First-principles data

| Crystal | Space group | System | Theory | Remark | Result | observed |
|---|---|---|---|---|---|---|
| TaNb2Mo2Rh | I4mm | - | hybrid DFT (HSE06) | - | near-Fermi-level density of states (DOS, window half-width ≈ 0.4 eV) 0.470 states/eV per atom; Voigt–Reuss–Hill shear modulus 69.56 GPa; VRH-averaged elastic modulus E 190.2 GPa; frequency of the highest optical mode at Γ in the computed cell 279.6 1/cm; Poisson's ratio (Hill) 0.367; longitudinal sound speed in the polycrystalline material 5.435 km/s | - |
| TaAu | P4/nmm | 2 + 2 superlattice | hybrid DFT (HSE06) | - | near-Fermi-level density of states (DOS, window half-width ≈ 0.4 eV) 0.685 states/eV per atom | - |
| CaYIr2Al | C2 | - | DFT (r2SCAN) | - | near-Fermi-level density of states (DOS, window half-width ≈ 0.4 eV) 0.458 states/eV per atom | - |
| HfZr3Ag8 | Immm | on the lattice of HfZr3Pd8 | DFT (r2SCAN) | - | near-Fermi-level density of states (DOS, window half-width ≈ 0.4 eV) 0.448 states/eV per atom | - |
| Ba2Br5 | Ibam | -2.25% biaxial strain in the (001) plane | hybrid DFT (HSE06) | - | near-Fermi-level density of states (DOS, window half-width ≈ 0.4 eV) 0.181 states/eV per atom; E(ε) − E(0) 5.678 meV/atom; mean in-plane normal stress in the tension-positive convention -1.285 GPa | - |
| Ca8Pd3Au | P422 | - | DFT (r2SCAN) | - | near-Fermi-level density of states (DOS, window half-width ≈ 0.4 eV) 0.576 states/eV per atom | - |
| Cr4Ga | I4/m | - | MGGAC | - | near-Fermi-level density of states (DOS, window half-width ≈ 0.4 eV) 0.629 states/eV per atom | - |
| Sr2BeAs2 | Cmc2_1 | - | DFT (PBEsol) | - | near-Fermi-level density of states (DOS, window half-width ≈ 0.4 eV) 0.097 states/eV per atom | - |
| La2Au4Zn2GaSn | C222 | - | hybrid DFT (HSE06) | - | near-Fermi-level density of states (DOS, window half-width ≈ 0.4 eV) 0.468 states/eV per atom; energy relative to the composition-weighted average of LaAu2ZnGa and LaAu2ZnSn in their I-4m2 forms -1.036 meV/atom | - |
| Mo2O3 | R-3c | - | vdW-DF3-opt1 | - | near-Fermi-level density of states (DOS, window half-width ≈ 0.4 eV) 0.176 states/eV per atom | - |
| TiNb2N3 | P6_3mc | - | DFT (PBEsol) | - | near-Fermi-level density of states (DOS, window half-width ≈ 0.4 eV) 0.584 states/eV per atom; Voigt–Reuss–Hill shear modulus 33.61 GPa; VRH-averaged elastic modulus E 96.09 GPa; c11 241.3 GPa; c12 197.5 GPa; c13 201.3 GPa | - |
| Y3ScS4 | Pm-3m | - | DFT (r2SCAN) | - | near-Fermi-level density of states (DOS, window half-width ≈ 0.4 eV) 0.453 states/eV per atom | - |
| Y5Zn | P4/mmm | - | WC | - | near-Fermi-level density of states (DOS, window half-width ≈ 0.4 eV) 1.432 states/eV per atom | - |
| PtAl | Pnma | - | DFT (r2SCAN) | doubtful: it relaxed to a cell whose proportions differ from the given one's by over 8% | near-Fermi-level density of states (DOS, window half-width ≈ 0.4 eV) 0.318 states/eV per atom; frequency of the highest optical mode at Γ in the computed cell 324.7 1/cm | - |
| spinel MnV2O4 | - | constrained to the ZnV2O4 lattice | WC | - | near-Fermi-level density of states (DOS, window half-width ≈ 0.4 eV) 0.793 states/eV per atom; spin polarization P close to the Fermi level 66.73 %; maximum local spin moment 3.736 μ_B | MnV2O4 (Fd-3m): ordered moment = 4.2 μB (for Mn, roughly, at 5 K, by neutron diffraction, on a powder) |
| Ca2Rh2Ag | C2/m | - | DFT (PBEsol) | - | near-Fermi-level density of states (DOS, window half-width ≈ 0.4 eV) 0.697 states/eV per atom | - |
| Cu2SnTe3 | Cm | - | DFT (r2SCAN) | - | near-Fermi-level density of states (DOS, window half-width ≈ 0.4 eV) 0.169 states/eV per atom | - |
| ZrTiGe | P4/nmm | - | r2SCAN+SOC | - | near-Fermi-level density of states (DOS, window half-width ≈ 0.4 eV) 0.772 states/eV per atom | - |
| Ni3PdO4 | Fmmm | - | DFT (r2SCAN) | - | near-Fermi-level density of states (DOS, window half-width ≈ 0.4 eV) 0.368 states/eV per atom; Voigt–Reuss–Hill shear modulus 54.53 GPa; VRH-averaged elastic modulus E 150.3 GPa; frequency of the highest optical mode at Γ in the computed cell 673.6 1/cm; energy relative to the composition-weighted average of PdO and NiO in their P42/mmc forms 11.50 meV/atom; Poisson's ratio (Hill) 0.378 | - |
| TaPd5 | P2/m | - | DFT (PBEsol) | - | near-Fermi-level density of states (DOS, window half-width ≈ 0.4 eV) 0.536 states/eV per atom | - |
| CoNiCuIn | Pmmm | - | DFT (r2SCAN) | - | near-Fermi-level density of states (DOS, window half-width ≈ 0.4 eV) 0.470 states/eV per atom; spin polarization P close to the Fermi level -17.43 %; frequency of the highest optical mode at Γ in the computed cell 260.2 1/cm; maximum local spin moment 1.768 μ_B | - |
| Sc2NbPt6Ni3 | C2/m | - | MS-B86bl | - | near-Fermi-level density of states (DOS, window half-width ≈ 0.4 eV) 0.480 states/eV per atom | - |
| FeRuPt4 | Cmmm | - | PBEsol+SOC | - | near-Fermi-level density of states (DOS, window half-width ≈ 0.4 eV) 1.004 states/eV per atom; maximum local spin moment 2.894 μ_B; highest atom-resolved orbital moment mL in absolute value 0.024 μ_B | - |
| YMoO3 | Pnma | - | DFT (LDA) | not the ground state | near-Fermi-level density of states (DOS, window half-width ≈ 0.4 eV) 0.637 states/eV per atom; spin polarization P close to the Fermi level 13.31 %; maximum local spin moment 0.937 μ_B | - |
| Ba3Hg2Cd2As4 | P-3m1 | - | PBEsol+D3(BJ) | - | near-Fermi-level density of states (DOS, window half-width ≈ 0.4 eV) 0.389 states/eV per atom | - |
| Co10SiGe | Imm2 | - | DFT (r2SCAN) | - | near-Fermi-level density of states (DOS, window half-width ≈ 0.4 eV) 0.908 states/eV per atom; spin polarization P close to the Fermi level -70.08 %; frequency of the highest optical mode at Γ in the computed cell 335.9 1/cm; maximum local spin moment 1.812 μ_B; energy relative to the composition-weighted average of Co5Si and Co5Ge in their P-62m forms 0.174 meV/atom | - |
| Pt2CoNiCu2Al4 | Cm | - | HISS+SOC | doubtful: the cells may be in different spin or electronic states, so their differences needn't come from the stated change | near-Fermi-level density of states (DOS, window half-width ≈ 0.4 eV) 0.328 states/eV per atom | - |
| L10 IrMn | - | uniaxial strain ∥ [001]: +0.75% | vdW-DF-C09 | - | near-Fermi-level density of states (DOS, window half-width ≈ 0.4 eV) 1.096 states/eV per atom; maximum local spin moment 2.534 μ_B | - |
| HfTa2Nb3C6 | P4/mmm | - | optPBE-vdW | - | near-Fermi-level density of states (DOS, window half-width ≈ 0.4 eV) 0.350 states/eV per atom | - |
| CoMn | Pm-3m | - | hybrid DFT (HSE06) | - | near-Fermi-level density of states (DOS, window half-width ≈ 0.4 eV) 0.721 states/eV per atom; spin polarization P close to the Fermi level -66.49 %; maximum local spin moment 3.994 μ_B | - |
| Nb6IrPt | Pm-3 | - | vdW-DF3-opt1 | - | near-Fermi-level density of states (DOS, window half-width ≈ 0.4 eV) 0.933 states/eV per atom | - |
| Au4SnPbSb4 | C2/m | - | DFT (PBEsol) | - | near-Fermi-level density of states (DOS, window half-width ≈ 0.4 eV) 0.484 states/eV per atom; frequency of the highest optical mode at Γ in the computed cell 129.5 1/cm; energy relative to the composition-weighted average of Au2SnSb2 and Au2PbSb2 in their R-3m forms 1.376 meV/atom | - |